- manganese aluminum boride MAB phase (space group Cmmm), spins parallel: LDA density of states N(E) averaged over approximately E_F ± 0.4 eV 0.617 states/eV per atom, maximum local spin moment 0.000 μB, near-E_F spin polarization 5.77 % [measured: Mn2AlB2 (Cmmm): ordered moment 0.71 μB (for Mn, 1.6 K, neutron powder diffraction)]
- Hf4Ta4TeSe3 (space group I4mm): LDA atomic volume 20 Å³/atom
- Ba₂MoO₆Sc (space group Fm-3m): LDA density of states N(E) averaged over approximately E_F ± 0.2 eV 0.292 states/eV per atom
- Li₄Pt₅ (space group I4/mmm): LAK (remark: doubtful: it includes the strain energy of another functional's geometry) E_f -0.5 eV/atom
- Pb3SnHgTe5 (space group R3m): optB88-vdW (remark: doubtful: it includes the strain energy of another functional's geometry) E_f -0.3 eV/atom
- MnO₄V (space group Pmc2₁): r2SCAN atomic volume 10 Å³/atom
- NbMnNi2 (space group I4/mmm), on the lattice of MoMnNi2: r2SCAN C12 189.6 GPa, C13 170.4 GPa, C33 372.1 GPa, C44 131.3 GPa, maximum local spin moment 2.836 μB, ν_VRH 0.317
- Au₂CuSn (space group P4/mmm): r2SCAN+rVV10 E_f 0.0 eV/atom
- Cd₅Hg₃S₇Se (space group P3m1): r2SCAN electron band mass 0.08 m_0
- Co₂Cu₂Ni₃ (space group Cm): HSE06 (remark: doubtful: the cell isn't fully relaxed) total magnetic moment per atom 0.9 μB per atom
- BaCo₂Si (space group P6₃/mmc), -2.4% biaxial strain in the (0001) plane: PBEsol average in-plane stress (tensile positive) -6.107 GPa
- AlNTi₂ MAX phase: HSEsol density of states N(E) averaged over approximately E_F ± 0.2 eV 0.352 states/eV per atom
- CaFeO₆PbSr (space group F-43m): r2SCAN atomic volume 13 Å³/atom
- Cu₂Fe₃ (space group P-3m1): PBEsol (remark: doubtful) magnetocrystalline anisotropy energy (positive for an easy axis) -0.026 meV per atom
- FeIrNi₆ (space group P4/mmm): r2SCAN (remark: doubtful) incompressibility 224 GPa
- Ag₂In₂S₅Zn (space group Cm): PET-MAD-S 1.6 (machine-learned potential) minimum optical phonon frequency ω_min at the Γ point (imaginary modes negative) 25.96 cm-1
- AlI2Br (space group C2/m): r2SCAN+D3(BJ) atomic volume 42 Å³/atom
- Mg2PN3 (space group Cmc21), +2.4% uniaxial strain along [010], other dimensions held: RS-DDH theoretical electronic band gap 5.5 eV [measured: unstrained Mg2PN3 (Cmc21): band gap 5.3 eV (powder, N K-edge X-ray emission and absorption spectroscopy)]
- ordered Sr₀.₅Ca₀.₅O (space group R-3m), -1% biaxial strain in the (0001) plane: r2SCAN theoretical electronic band gap 3.9 eV
- Fe3GaIn2 (space group P4/mmm): HSE06 (remark: doubtful) total magnetic moment per atom 1.3 μB per atom
- CoGeMn (space group I4mm): SevenNet-l3i5 (machine-learned potential) (remark: doubtful: it relaxed to a cell whose proportions differ from the given one's by over 8%) atomic volume 13 Å³/atom
- anatase TiO2 (space group I41/amd), -2% biaxial strain in the (001) plane: PBE0 theoretical lowest direct bandgap 4.967 eV [measured: unstrained TiO2 (anatase, I41/amd): smallest direct gap 3.5 eV]
- FeGaV (space group I4mm): PBEsol E_f -0.3 eV/atom
- AsPTa (space group P2/c), +0.8% uniaxial strain along [010]: HSE06 theoretical electronic band gap 0.0 eV
- Mn2CrSe4 (space group P-42m): M06-SX (remark: doubtful) total magnetic moment per atom 1.1 μB per atom
- Mg2FeCu3 (space group R-3m): r2SCAN (remark: not the ground state) density of states N(E) averaged over approximately E_F ± 0.2 eV 0.420 states/eV per atom, near-E_F spin polarization -14.97 %, maximum local spin moment 2.775 μB
- barium magnesium fluoride (space group Cmcm): GLLB-SC theoretical electronic band gap 12.7 eV [measured: BaMgF4 (Cmc21): optical gap 9.5 eV (absorption onset from transmission and excitation spectra)]
- strontium manganite (space group R-3c), spins alternating (0001) planes: r2SCAN maximum local spin moment 2.481 μB [measured: SrMnO3 (Pm-3m): ordered moment 2.6 μB (for Mn, 77 K, neutron diffraction)]
- F₆SnSr (space group R-3): HSE06 theoretical lowest direct bandgap 7.967 eV
- Ba₂MnO₆U (space group Fm-3m): PBEsol+U+SOC (remark: doubtful) theoretical electronic band gap 0.0 eV
- Ga₃MoZr₄ (space group I4/mcm), at 8 GPa: r2SCAN+SOC theoretical electronic band gap 0.0 eV
- C₄H₅N₃O₂ (space group P1), at 2 GPa: BLYP+D3 (remark: doubtful) electron band mass 3.14 m_0